Simulation summary

According to r2SCAN, hexagonal TmCrS3 in P6_322 has an E_f of -1.69 eV/atom.
According to r2SCAN+rVV10, cubic Zn4Se3S in P-43m has a ρ_calc of 5.09 g/cm³, a formation energy with respect to competing phases of 7 meV atom⁻¹ and a cohesion energy of 3.10 eV/atom.
At the r2SCAN+U level, MgFeP2O7 in P-1 shows a shear elastic modulus of 59 GPa and a tensile modulus of 151 GPa.
At the HSE06 level, Ca2ReAgH6 in Fm-3m shows a calculated direct band gap of 1.89 eV.
At the Boltzmann equation in PET-MAD, on a structure that the potential relaxed and DFT didn't level, tetragonal TiSnO4 in I4_1md (temperature: 300) shows an average phonon thermal conductivity at room temperature from Boltzmann transport with an ML potential of 5.36 W/(m·K), a BTE-calculated κ_latt in the direction of easiest heat flow at room temperature (ML interatomic potential) of 6.13 W/(m·K), a LTC in the most thermally resistive direction at room temperature from the phonon Boltzmann equation with MLIP force constants of 4.97 W/(m·K), a κ_L anisotropy (max/min) at room temperature from the phonon BTE with an ML potential of 1.24, a mean phonon thermal conductivity κ_ph at room temperature for isotopically pure material (Boltzmann transport, machine-learned force field) of 5.38 W/(m·K) and a MLIP-predicted mean relative line width of the phonon modes at room temperature from the Peierls-Boltzmann equation of 4.42 %.
According to r2SCAN, monoclinic K7GaAs2 in C2/m has a net spin moment of 0.00 μ_B/atom.
According to Boltzmann equation in PET-MAD, on a structure that the potential relaxed and DFT didn't, monoclinic BeAs2 in C2/c (temperature: 300) has a coherence (tunnelling) conductivity normalised to total κ_L at room temperature (BTE, MLIP force constants) of 0.45 %, a Γ_4ph/Γ_total of heat-carrying modes (300 K, BTE, ML potential) of 6.3 %, a MFP below which phonons contribute 50% of κ_lat at room temperature (ML potential, BTE) of 397.3 nm, a κ_ph(300 K) along a from Boltzmann transport with a machine-learned force field of 43.85 W/(m·K), a MLIP-BTE κ_l ∥ b at room temperature of 43.42 W/(m·K) and a c-axis phonon thermal conductivity κ_ph at room temperature (Boltzmann transport equation, MLFF) of 36.30 W/(m·K).
According to r2SCAN+U with the gap of HSE06, with independent particles, triclinic Mn2CrTi2O8 in P1 has an imaginary part of the film's refractive index at 193 nm of 1.21 and a thin-film refractive index (n) at λ = 193 nm of 2.31.
According to r2SCAN+rVV10, trigonal Sr5Ta4O15 in P-3m1 has an E_f of -3.37 eV/atom.
At the r2SCAN level, the (111) surface of orthorhombic hafnia (HfO2) in Pbcn shows an ionization potential (IP) of 7.00 eV.
According to Boltzmann equation in r2SCAN+rVV10, orthorhombic CsAuP in Cmce (temperature: 300) has an average lattice thermal conductivity at room temperature (r2SCAN+rVV10) of 1.85 W/(m·K), a lowest directional κ_L at room temperature (r2SCAN, phonon BTE) of 0.92 W/(m·K), a lattice thermal conductivity anisotropy ratio κ_max/κ_min at room temperature (BTE, r2SCAN) of 2.75, a mean relative phonon linewidth at room temperature (BTE, r2SCAN) of 1.28 % and a relative coherence contribution to the lattice thermal conductivity at room temperature (BTE, r2SCAN) of 4.68 %.
At the r2SCAN level, the monoclinic Na2AlNbO5 (110) surface in Cc shows a specific surface energy of 1.09 J m-2.
According to r2SCAN, the (110) surface of orthorhombic disilicon dinitride oxide (Si2ON2) in Pbcn has an ionization potential (IP) of 6.92 eV.
At the Boltzmann equation in r2SCAN level, rhombohedral Al4GeSiAs4 in R3m (temperature: 300) shows a r²SCAN-calculated mean κ_ph at room temperature of 81.3 W/(m·K), a lowest directional κ_L at room temperature (r2SCAN, phonon BTE) of 70.77 W/(m·K), a lattice thermal conductivity anisotropy ratio κ_max/κ_min at room temperature (BTE, r2SCAN) of 1.22, a mean relative phonon linewidth at room temperature (BTE, r2SCAN) of 0.24 % and a relative coherence contribution to the lattice thermal conductivity at room temperature (BTE, r2SCAN) of 0.26 %.
According to HSE06, orthorhombic Li3InP2 in Cmce has a volume per atom of 18.0 Å³/atom.
According to HSE06, WMo2O6 in P-31m (carriers: both) (remark: without spin-orbit coupling) has a minimum vertical separation between the two highest valence bands near the VBM (HSE06) of 0.36 eV.
According to r2SCAN, orthorhombic PaOs2 in Cmc2_1 has a shear elastic modulus of 56 GPa and a tensile modulus of 157 GPa.
According to r2SCAN, the (114) surface of scheelite-type LuVO4 in I41/a has a specific surface energy of 1.02 J m-2.
According to PBEsol+U, monoclinic chromium niobate (CrNbO4) in C2/m (remark: without LO-TO splitting) has an ω_max(Γ) of 884 cm⁻¹.
At the ensemble Monte Carlo (on r2SCAN's valleys corrected by HSE06) level, tetragonal Zn6As2Se3 in I-4m2 (bands: hse06, direction: fastest, kelvin: 300, field: 100, length: 50) (remark: with imaginary phonons left out) shows a Monte Carlo electron mobility along the field of 1100 cm2/V·s.
According to HSE06, hexagonal K3ReN3 in P6_3/m has a calculated energy band gap of 1.19 eV.
According to Meep, on r2SCAN with the gap of VASP's r2SCAN, nitratine (NaNO3) in R-3c (gap: own, wavelength: 211, period: 109, width: 33, height: 164) has a wire-grid polarizer extinction ratio at 211 nm of 24.1 dB and a transmission of the wire grid at 211 nm of 28 %.
At the strained cells' stresses (r2SCAN) level, ZnSb2 in Pna21 (temperature: 900, bands: hse06, carriers: electrons, doping: 19) shows a longitudinal elastic constant supplied to AMSET of 77 GPa.
According to HSE06, monoclinic ZnGaGeN3 in P2_1 (temperature: 300) has a phonon thermal conductivity in the direction of highest conductivity at room temperature from HSE06 Boltzmann transport calculations of 81.40 W/(m·K), a direction-averaged LTC in the isotopically pure limit at room temperature (phonon BTE at the HSE06 level) of 83.54 W/(m·K), a 4ph share of the total scattering rate of heat-carrying phonons at room temperature (HSE06 phonon BTE) of 3.3 %, a κ-weighted median phonon MFP (HSE06, BTE, 300 K) of 550.5 nm, an a-axis lattice thermal conductivity at room temperature (BTE, HSE06) of 75.93 W/(m·K) and a bb component of the lattice thermal conductivity tensor at room temperature (BTE with HSE06 force constants) of 81.40 W/(m·K).
At the HSE06 level, monoclinic AgBi3O6 in P2_1/c shows a calculated direct band gap of 2.62 eV and a calculated energy gap including spin-orbit interaction of 2.46 eV.
According to TASK, 4H-gallium nitride in P6_3mc has a calculated energy band gap of 2.88 eV. When GaN (wurtzite, P63mc) is measured, the band gap is 3.42 eV.
According to harmonic phonons (r2SCAN+U, with PBEsol+U's Born charges), monoclinic iron(III) oxide (Fe2O3) in C2/m (element: Fe) has a r2SCAN+U frequency of the lowest zone-center optical mode (imaginary reported as negative) of 109 cm⁻¹, a r2SCAN+U maximum zone-center phonon frequency without the nonanalytic correction of 714 cm⁻¹, a lowest vibrational frequency among modes that double the unit cell (r2SCAN with Hubbard U, negative for an unstable mode) of 67 cm⁻¹, a wavenumber of the largest imaginary mode at the r²SCAN+U level (written as negative, 0 if absent) of 0 cm⁻¹, an upper limit of the r²SCAN+U phonon spectrum of 760 cm⁻¹ and a mean phonon wavenumber at the r²SCAN+U level of 366 cm⁻¹. When Fe2O3 (corundum-type alpha, R-3c) is measured, the highest zone-centre phonon is 614 cm⁻¹ (powder, Raman).
At the r2SCAN+rVV10 level, triclinic As2O2Se in P1 shows a volume per atom of 20.1 Å³/atom.
According to r2SCANh, AgCuHgZnBr6 in C2 has an E_f of -0.69 eV/atom.
At the PBEsol level, monoclinic Sc3TiN3 in Cm shows a shear elastic modulus of 126 GPa and a tensile modulus of 304 GPa.
According to HSE06, rhombohedral Mo8BS16Br3 in R32 has a calculated direct band gap of 2.13 eV.
According to HSE06, cubic sodium hexafluorovanadate(III) (Na3VF6) in Ia-3 has a volume per atom of 13.5 Å³/atom. In experiments on Na3VF6 (P21/c), the volume is 12.56 Å³/atom (diffraction).